DFT results

Ag(BF4)F (space group P4/n) by r2SCAN+rVV10 → maximum local magnetic moment 0.39 μ_B, magnetic polarization J 0.00 T, energetic preference for ferromagnetism over the lowest-lying alternative ordering -34 meV per magnetic atom
iron ruthenium palladium phosphide (Fe₂RuPdP₄) (space group Pm) by r2SCAN+rVV10 → maximum local magnetic moment 0.46 μ_B, magnetic polarization J 0.00 T, spin polarization ratio at the Fermi energy (absolute value) 0.00 %, energetic preference for ferromagnetism over the lowest-lying alternative ordering -54 meV per magnetic atom
Pd3Ge2O5 (space group P2/c) by r2SCAN (remark: the magnetic order is undecided) → maximum local magnetic moment 0.41 μ_B, magnetic polarization J 0.08 T, spin polarization ratio at the Fermi energy (absolute value) 47 %, energetic preference for ferromagnetism over the lowest-lying alternative ordering 0.0 meV per magnetic atom
K2LiTi5O12 (space group P1) by r2SCAN+U (remark: the magnetic order is undecided) → maximum local magnetic moment 0.76 μ_B, magnetic polarization J 0.04 T, energetic preference for ferromagnetism over the lowest-lying alternative ordering 0.0 meV per magnetic atom
MgFe₂Si₄O₁₂ (space group P1̄) by r2SCAN+U+rVV10 → maximum local magnetic moment 3.90 μ_B, magnetic polarization J 0.00 T, energetic preference for ferromagnetism over the lowest-lying alternative ordering -2 meV per magnetic atom
CoPtSi (space group Pnma) by r2SCAN → maximum local magnetic moment 0.77 μ_B, magnetic polarization J 0.22 T, spin polarization ratio at the Fermi energy (absolute value) 44 %, energetic preference for ferromagnetism over the lowest-lying alternative ordering 9 meV per magnetic atom
lithium titanium vanadium nitride (LiTi₂VN₄) (space group R3̄m) by r2SCAN → maximum local magnetic moment 1.18 μ_B, magnetic polarization J 0.00 T, spin polarization ratio at the Fermi energy (absolute value) 0.00 %, energetic preference for ferromagnetism over the lowest-lying alternative ordering -126 meV per magnetic atom
YCo4Si2 (space group P42/mnm) by r2SCAN (remark: the magnetic order is undecided) → maximum local magnetic moment 1.54 μ_B, magnetic polarization J 0.69 T, spin polarization ratio at the Fermi energy (absolute value) 31 %, energetic preference for ferromagnetism over the lowest-lying alternative ordering 2 meV per magnetic atom
NiTeO3 (space group Pnma) by r2SCAN → maximum local magnetic moment 1.63 μ_B, magnetic polarization J 0.00 T, energetic preference for ferromagnetism over the lowest-lying alternative ordering -40 meV per magnetic atom; vs measured: ordered moment 1.88 μB (for Ni, along b, 2.5 K, neutron powder diffraction)
intermetallic Co₁₉NiAl₁₅ (space group I4) by r2SCAN (remark: the magnetic order is undecided) → maximum local magnetic moment 1.75 μ_B, magnetic polarization J 0.42 T, spin polarization ratio at the Fermi energy (absolute value) 27 %, energetic preference for ferromagnetism over the lowest-lying alternative ordering -1.4 meV per magnetic atom
lanthanum vanadium phosphide (LaVP₂) (space group F4̄3m) by r2SCAN+rVV10 → maximum local magnetic moment 1.49 μ_B, magnetic polarization J 0.00 T, spin polarization ratio at the Fermi energy (absolute value) 0.00 %, energetic preference for ferromagnetism over the lowest-lying alternative ordering -25 meV per magnetic atom
strontium tin ruthenium oxide (Sr₄SnRuO₈) (space group P4/mmm) by r2SCAN (remark: the magnetic order is undecided) → maximum local magnetic moment 1.15 μ_B, magnetic polarization J 0.12 T, spin polarization ratio at the Fermi energy (absolute value) 94 %, energetic preference for ferromagnetism over the lowest-lying alternative ordering 0.0 meV per magnetic atom
intermetallic Fe₄Co₉Be₃ (space group P4/mmm) by revTPSS → maximum local magnetic moment 2.76 μ_B, magnetic polarization J 1.66 T, spin polarization ratio at the Fermi energy (absolute value) 12 %, energetic preference for ferromagnetism over the lowest-lying alternative ordering 55 meV per magnetic atom
ZrVTe4 (space group I4/mmm) by r2SCAN+rVV10 (remark: the magnetic order is undecided) → maximum local magnetic moment 2.37 μ_B, magnetic polarization J 0.02 T, spin polarization ratio at the Fermi energy (absolute value) 33 %, energetic preference for ferromagnetism over the lowest-lying alternative ordering -192 meV per magnetic atom
Rb₃LiMn₂ScF₁₁ (space group P4/nmm) by r2SCAN+U → maximum local magnetic moment 4.21 μ_B, magnetic polarization J 0.00 T
intermetallic MoIrAl₃ (space group Cmcm) by r2SCAN (remark: the magnetic order is undecided) → maximum local magnetic moment 0.45 μ_B, magnetic polarization J 0.11 T, spin polarization ratio at the Fermi energy (absolute value) 35 %, energetic preference for ferromagnetism over the lowest-lying alternative ordering 3 meV per magnetic atom
platinum titanium fluoride (PtTiF₄) (space group Cmcm) by r2SCAN+U (remark: the magnetic order is undecided) → maximum local magnetic moment 0.17 μ_B, magnetic polarization J 0.01 T, spin polarization ratio at the Fermi energy (absolute value) 7 %, energetic preference for ferromagnetism over the lowest-lying alternative ordering 0.0 meV per magnetic atom
Sr₇Al₂Cr₂Ti₄Si₂O₁₇ (space group I4/mmm) by r2SCAN (remark: the magnetic order is undecided) → maximum local magnetic moment 2.95 μ_B, magnetic polarization J 0.16 T, spin polarization ratio at the Fermi energy (absolute value) 92 %, energetic preference for ferromagnetism over the lowest-lying alternative ordering 0.0 meV per magnetic atom
intermetallic TiCoPd₂ (space group P4mm) by PBEsol (remark: the magnetic order is undecided) → maximum local magnetic moment 1.31 μ_B, magnetic polarization J 0.17 T, spin polarization ratio at the Fermi energy (absolute value) 78 %, energetic preference for ferromagnetism over the lowest-lying alternative ordering 0.0 meV per magnetic atom
titanium sesquioxide (space group C2/c) by r2SCAN+U → maximum local magnetic moment 0.64 μ_B, magnetic polarization J 0.00 T, energetic preference for ferromagnetism over the lowest-lying alternative ordering -16 meV per magnetic atom
NaAg2Cu2Fe5Se10 (space group P2) by r2SCAN → maximum local magnetic moment 3.33 μ_B, magnetic polarization J 0.00 T, energetic preference for ferromagnetism over the lowest-lying alternative ordering -399 meV per magnetic atom
aluminum niobium vanadium telluride (Al₂NbVTe₆) (space group P1̄) by r2SCAN+rVV10 (remark: the magnetic order is undecided) → maximum local magnetic moment 2.45 μ_B, magnetic polarization J 0.00 T, spin polarization ratio at the Fermi energy (absolute value) 0.00 %, energetic preference for ferromagnetism over the lowest-lying alternative ordering -29 meV per magnetic atom
InRu2O6 (space group P42/mnm) by r2SCAN → maximum local magnetic moment 1.14 μ_B, magnetic polarization J 0.00 T, spin polarization ratio at the Fermi energy (absolute value) 0.00 %, energetic preference for ferromagnetism over the lowest-lying alternative ordering -179 meV per magnetic atom
CuHf2O5 (space group P-1) by r2SCAN → maximum local magnetic moment 0.64 μ_B, magnetic polarization J 0.00 T, energetic preference for ferromagnetism over the lowest-lying alternative ordering -59.3 meV per magnetic atom
bismuth nickel oxide (Bi₃NiO₆) (space group P1̄) by r2SCAN+U+rVV10 (remark: the magnetic order is undecided) → maximum local magnetic moment 1.69 μ_B, magnetic polarization J 0.05 T, energetic preference for ferromagnetism over the lowest-lying alternative ordering -1 meV per magnetic atom
cobalt monogermanide (space group Pnma) by r2SCAN → maximum local magnetic moment 1.02 μ_B, magnetic polarization J 0.00 T, energetic preference for ferromagnetism over the lowest-lying alternative ordering -54.6 meV per magnetic atom
bismuth zinc iron telluride (Bi₂ZnFeTe₅) (space group C2/m) by r2SCAN+rVV10 → maximum local magnetic moment 3.24 μ_B, magnetic polarization J 0.00 T, spin polarization ratio at the Fermi energy (absolute value) 0.00 %, energetic preference for ferromagnetism over the lowest-lying alternative ordering -143 meV per magnetic atom
CuFeSeS (space group I2₁2₁2₁) by r2SCAN+rVV10 → maximum local magnetic moment 3.35 μ_B, magnetic polarization J 0.00 T, energetic preference for ferromagnetism over the lowest-lying alternative ordering -373 meV per magnetic atom
LiYVO4 (space group Pnma) by r2SCAN+U → maximum local magnetic moment 0.71 μ_B, magnetic polarization J 0.00 T, energetic preference for ferromagnetism over the lowest-lying alternative ordering -2 meV per magnetic atom
titanium nickel silicide (TiNiSi) (space group P6̄2m) by r2SCAN (remark: the magnetic order is undecided) → maximum local magnetic moment 0.07 μ_B, magnetic polarization J 0.05 T, spin polarization ratio at the Fermi energy (absolute value) 19 %, energetic preference for ferromagnetism over the lowest-lying alternative ordering 1 meV per magnetic atom
Cu2FeAlO5 (space group P2/c) by r2SCAN+U → maximum local magnetic moment 3.85 μ_B, magnetic polarization J 0.00 T, energetic preference for ferromagnetism over the lowest-lying alternative ordering -117 meV per magnetic atom
intermetallic TcAg₂Zn (space group P4/nmm) by r2SCAN (remark: the magnetic order is undecided) → maximum local magnetic moment 1.31 μ_B, magnetic polarization J 0.00 T, spin polarization ratio at the Fermi energy (absolute value) 0.00 %, energetic preference for ferromagnetism over the lowest-lying alternative ordering -4 meV per magnetic atom